First-principles data

Formula  Symmetry  System  expt.  Theory  Remark  Result
ZnCo₂O₄  Fd-3m  -  -  optB88-vdW  -  mean atomic volume 9.6 Å³ per atom
barite (BaSO₄)  -  -  formation enthalpy -1473.2 kJ/mol (298 K)  r2SCAN+rVV10  -  E_form -2.52 eV atom⁻¹
chalcopyrite ZnSnAs₂  -  -  formation enthalpy -58.6 kJ/mol  rev-vdW-DF2  -  E_form -0.18 eV atom⁻¹
TbIG (Tb₃Fe₅O₁₂)  -  -  -  HSE06+D3  -  incompressibility 175 GPa
EuZnGeS₄  Fddd  -  volume 23.04 Å³/atom (296 K, diffraction)  r2SCAN+rVV10  -  mean atomic volume 22.3 Å³ per atom
CsSCN  Pnma  -  volume 26.31 Å³/atom (diffraction)  DFT-LDA  -  mean atomic volume 23.4 Å³ per atom
η-Ti₄Ni₂O  -  -  Ti4Ni2O (phase not stated): Young's modulus 261.9 GPa (reaction phase in brazed joint, nanoindentation)  RPBE  -  G_iso 70.1 GPa; polycrystalline Young's modulus E 183 GPa; ν_iso 0.308; c11 256 GPa; c12 110 GPa; c13 110 GPa
ZnAl₂O₄ spinel  Fd-3m  -  shear modulus 95.1 GPa (gahnite, Voigt-Reuss-Hill average, Brillouin scattering), Young's modulus 242 GPa (spinel, ceramic, fully dense), C11 295 GPa (spinel, single crystal, 298 K, Brillouin scattering), C12 163 GPa (spinel, single crystal, 298 K, Brillouin scattering)  rVV10  -  G_iso 100 GPa; polycrystalline Young's modulus E 256 GPa; ν_iso 0.275; c11 274 GPa; c12 147 GPa; c13 147 GPa
wurtzstannite Cu₂CdGeS₄  -  -  band gap 2.05 eV (orthorhombic)  r2SCANh  -  calculated band gap 1.55 eV
scheelite CaWO₄  -  -  longitudinal speed of sound 4.553 km/s (tetragonal, 295 K, Hill average of single-crystal elastic constants), transverse speed of sound 2.465 km/s (tetragonal, 295 K, Hill average of single-crystal elastic constants), Debye temperature 348.1 K (tetragonal, 295 K, from elastic constants, Hill average of single-crystal elastic constants)  GGA-PBE  -  longitudinal sound velocity 4.42 km/s; transverse sound speed cT 2.34 km/s; θ_Debye 325 K
MnAl₂O₄ spinel  Fd-3m  -  -  MS2  -  mean atomic volume 9.8 Å³ per atom
Mg3Al2Si3O12  Ia-3d  -  -  PBEsol, harmonic, on the crystal relaxed again in that  -  maximum Gamma-point phonon wavenumber with the LO-TO correction 1038 1/cm
Li2MoO4  R-3  -  a = 14.338, c = 9.588 Å  rVV10  -  cell parameter a 14.366 Å; c lattice constant 9.587 Å
YCrO₄  I4₁/amd  -  volume 13.17 Å³/atom (diffraction)  rVV10  -  mean atomic volume 13.5 Å³ per atom
Ba₆Al₄(B₆O₁₃)(B₆O₁₄)(BO₃)₂  P-1  geometry: r2SCAN  -  DD-RSH-CAM with spin-orbit coupling  -  calculated Eg^dir 8.74 eV
Tl₂Hg₃Se₄  C2/c  -  -  GGA-PBE  -  E_form -0.27 eV atom⁻¹
α-MoO3  Pnma  -  -  RPBE  it relaxed far from the starting structure; the highest of several in any direction  νLO(Γ) 1015 1/cm
zinc-blende BeS  F-43m  -  a = 4.855 Å (zincblende (B3))  r²SCAN  -  cell parameter a 4.875 Å
Pd₂Al  Pnma  -  -  BEEF-vdW, with its ensemble's spread  -  E_form -0.79 eV atom⁻¹
β-SiC  -  -  C44 256 GPa (β, single crystal, 298 K)  HSE  -  c33 416 GPa; c44 261 GPa; c66 261 GPa
La₂ZrS₅  Pnma  -  -  optB86b-vdW  -  E_form -2.15 eV atom⁻¹
rhombohedral CsGeCl₃  R3m  -  -  HSEsol  -  cell parameter a 7.620 Å; c lattice constant 9.294 Å
AuSe  C2/m  -  formation enthalpy -7.9 kJ/mol (monoclinic, 298 K)  HSEsol  -  E_form -0.09 eV atom⁻¹
Ba₂GdInTe₅  Cmc2₁  after r2SCAN+rVV10 structural relaxation  -  HSE  -  calculated band gap 1.38 eV